## ordered Ba0.5Sr0.5TiO3 in No. 38, tantalum-on-titanium substitution, sublattice concentration 1/6
PBE results
remark: doubtful: it includes the strain energy of another functional's geometry
ΔE_sub: 0.6 eV

## pyrite-type RuS2(0 0 1), thickness t = 11.2 Å
r²SCAN results
γ_surf: 1.3 J/m^2

## Fe3Co2Pt in P2/m
EAM (force field) results
lowest Γ-point phonon frequency excluding acoustic modes (imaginary reported as negative): 72.05 1/cm

## NiAs-type AsTi, chromium-on-titanium substitution, doped at 1 in 18, biaxially strained by -0.8% in the (0001) plane
PET-OMat-S (machine-learned potential) results
ΔE_sub: 1.6 eV

## PtTe in No. 166
rev-vdW-DF2 results
N(E) within ~0.4 eV of EF: 0.469 states/eV per atom

## Ti4Al2CN in P-3m1
r²SCAN results
N(E) within ~0.4 eV of EF: 0.403 states/eV per atom

## ordered AlAs0.4Sb0.6 in No. 119
HSE06 results
calculated minimum direct band gap: 1.504 eV

## CuSe2(0 1 0) in No. 58, thickness t = 15.3 Å
PBE results
vacuum work function: 5.0 eV

## Hf3N6OS2Zr3 in No. 8
r²SCAN results
formation energy per atom: -2.0 eV/atom

## ordered Ge0.5Si0.5O2 in No. 4
SevenNet-0 (machine-learned potential) results
cell volume per atom: 16 A^3/atom

## Zr3MoN4 in P-6m2
MACE-MPA-0 (machine-learned potential) results
elastic stiffness c44: 111.2 GPa
Poisson's ratio from the Hill-averaged bulk and shear moduli: 0.270
polycrystalline longitudinal elastic wave velocity vl: 7.184 km s⁻¹
transverse sound velocity vt of the polycrystalline aggregate: 4.033 km s⁻¹
Debye temperature from elastic constants: 587.1 K

## Al2BGaInP5 in No. 160
PBEsol results
excess enthalpy over a mechanical mixture of R3m In2GaAl2P5 and R3m B2GaAl2P5: 61.75 meV atom⁻¹

## rock salt OSr in No. 225
LAK results
remark: doubtful: it includes the strain energy of another functional's geometry
formation energy per atom: -3.0 eV/atom
observed: formation enthalpy = -141.1 kcal/mol (298 K)

## wurtzite MgO in No. 186
MACE-MPA-0+D3(BJ) (machine-learned potential) results
cell volume per atom: 12 A^3/atom
observed: MgO (Fm-3m): volume = 9.34 Å³/atom (diffraction)

## ordered PtGe0.5Si0.5 in No. 26
PBEsol results
lattice parameter a: 3.652 Å
b-axis lattice constant: 6.030 Å
length of lattice vector c: 5.662 Å
mass per unit volume: 13.07 g/cc
average nearest-neighbor distance: 2.441 Å
shortest nearest-neighbor distance: 2.404 Å

## WMoS3Se in R3m, Sb substituting for Se, under -1.5% of biaxial strain in the (0001) plane (on the ordered crystal's own axes), 1 in 4
rSCAN results
remark: doubtful: it includes the strain energy of another functional's geometry
ΔE_sub: 2.4 eV

## ordered MgGe0.5Si0.5O3 in No. 146, indium-on-silicon substitution, sublattice concentration 1/4
SevenNet-0 (machine-learned potential) results
ΔE_sub: 5.2 eV

## CoIr3Mn4Si4 in No. 6
r²SCAN+rVV10 results
remark: doubtful: it includes the strain energy of another functional's geometry
excess enthalpy over a mechanical mixture of Pnma MnCoSi and Pnma MnIrSi: 6.489 meV atom⁻¹

## AlAs3GaIn(11-20) in No. 156, thickness t = 6.2 Å
PBEsol results
conduction band minimum below the vacuum level: 4.8 eV

## AlCInTe(11-20) in No. 160, thickness t = 7.1 Å
PBE results
E_vac − E_VBM: 4.6 eV

## C2SiV in No. 156
LDA results
N(E) within ~0.2 eV of EF: 0.459 states/eV per atom

## InAlO3 in R3c
HSE06 results
calculated electronic band gap: 3.9 eV

## FeMnNiPt(1 1 0) in No. 99, thickness t = 7.6 Å
PBEsol results
N(E) within ~0.2 eV of EF: 0.883 states/eV per atom
spin polarization around the Fermi energy: -36.57 %
largest local magnetic moment (spin contribution): 3.931 μ_B

## wurtzite CdO(10-10), thickness t = 15.7 Å
r²SCAN results
γ_surf: 0.9 J/m^2
observed: CdO (Fm-3m): mean surface energy = 0.5 J/m² (rough surface enthalpy from heat of dissolution of powder, heat of solution calorimetry)

## ordered SnS0.5Se1.5 in No. 7
rev-vdW-DF2 results
directionally averaged hole effective mass (harmonic mean): 1.060 mₑ

## B1 HNa(0 0 1), thickness t = 16.8 Å
PBE results
calculated minimum direct band gap: 4.125 eV

## ordered Sc0.25In0.25Ga0.5BN2 in No. 5
HSE06 results
remark: doubtful: it includes the strain energy of another functional's geometry
excess enthalpy over a mechanical mixture of I-4 InGaB2N4 and I-4 ScGaB2N4: 4.084 meV atom⁻¹

## ordered GaAs0.8Sb0.2 in No. 160
PBEsol results
lattice parameter a: 4.070 Å
length of lattice vector c: 49.87 Å
mass per unit volume: 5.362 g/cc
average nearest-neighbor distance: 2.466 Å
shortest nearest-neighbor distance: 2.441 Å

## CuS4Ti2 in No. 141, indium-on-copper substitution, sublattice concentration 1/4
PBE results
N(E) within ~0.4 eV of EF: 0.564 states/eV per atom

## NiSi3TiZr(0 1 0) in No. 38, thickness t = 5.6 Å
PBEsol results
average nearest-neighbor distance: 2.508 Å
film thickness t from the outermost nuclear positions: 3.954 Å
shortest nearest-neighbor distance: 2.356 Å

## PdAuSn2 in P-3m1, (10-10) surface, 7.3 Å film
PBE results
vacuum work function: 4.1 eV

## karrooite (MgO5Ti2) in No. 63, (0 0 1) surface plane, thickness t = 5.0 Å
PBEsol results
average nearest-neighbor distance: 1.812 Å
film thickness t from the outermost nuclear positions: 4.067 Å
shortest nearest-neighbor distance: 1.680 Å